Task: estimate the PBEsol result for ScRhAu2 (P4/mmm) (remark: without LO-TO splitting).
Answer: highest Γ-point phonon frequency 230 1/cm

Q: What does PET-MAD-S 1.6 (machine-learned potential) give for Ba6Sr2MgCa3 (Imm2) (-0.75% uniaxial strain along [100]) (remark: without LO-TO splitting)?
A: The highest Γ-point phonon frequency is 123 1/cm.

Q: What does PET-MAD-S 1.6 (machine-learned potential) give for In3Al2P3As2 (Imm2) (-1% biaxial strain in the (001) plane) (remark: without LO-TO splitting)?
A: The highest Γ-point phonon frequency is 428 1/cm.

Task: estimate the GFN1-xTB (tight binding) result for Ga3AlBP5 (Imm2) (remark: without LO-TO splitting).
Answer: highest Γ-point phonon frequency 576 1/cm

Task: estimate the r²SCAN+rVV10 result for SnMgSeTe (P6_3mc) (remark: without LO-TO splitting).
Answer: highest Γ-point phonon frequency 292 1/cm

Q: What does rVV10 give for Sc2Sb2S3Te3 (R-3m) (remark: without LO-TO splitting)?
A: The highest Γ-point phonon frequency is 265 1/cm.

Task: estimate the r²SCAN+D3(BJ)-ATM result for RbHgInBr6 (P312) (remark: without LO-TO splitting).
Answer: highest Γ-point phonon frequency 183 1/cm

Q: What does PET-OMat-S (machine-learned potential) give for TiNi5P (P4/mmm) (remark: without LO-TO splitting)?
A: The highest Γ-point phonon frequency is 378 1/cm.

Task: estimate the PET-OMat-S (machine-learned potential) result for CsCo2P2 (I4/mmm) (remark: without LO-TO splitting).
Answer: highest Γ-point phonon frequency 376 1/cm

Task: estimate the r²SCAN+rVV10 result for SnTe2 (tin ditelluride) (P6_3/mmc) (remark: without LO-TO splitting).
Answer: highest Γ-point phonon frequency 138 1/cm

Q: What does PBEsol give for half-Heusler ZrCoAs (+2.4% biaxial (001) strain at constant perpendicular cell length) (remark: without LO-TO splitting)?
A: The highest Γ-point phonon frequency is 242 1/cm.

Task: estimate the LDA result for BaO (barium oxide) (P6_3mc) (remark: without LO-TO splitting).
Answer: highest Γ-point phonon frequency 388 1/cm
As measured, BaO (Fm-3m) has a highest zone-centre phonon of 146 cm⁻¹ (infrared TO mode).

Task: estimate the PBEsol result for B4 magnesium oxide (remark: without LO-TO splitting).
Answer: highest Γ-point phonon frequency 521 1/cm
In experiments on MgO (rocksalt, Fm-3m), the highest zone-centre phonon is 401 cm⁻¹ (powder, IR absorption).

Task: estimate the MACE-MPA-0 (machine-learned potential) result for HfZrO (P3m1) (remark: without LO-TO splitting).
Answer: highest Γ-point phonon frequency 336 1/cm

Q: What does PET-OMAD-S (machine-learned potential) give for Y2ScAl6 (P6/mmm) (remark: without LO-TO splitting)?
A: The highest Γ-point phonon frequency is 400 1/cm.

Task: estimate the r2SCAN result for ordered AlAs0.25Sb0.75 (Pmm2) (remark: without LO-TO splitting).
Answer: highest Γ-point phonon frequency 354 1/cm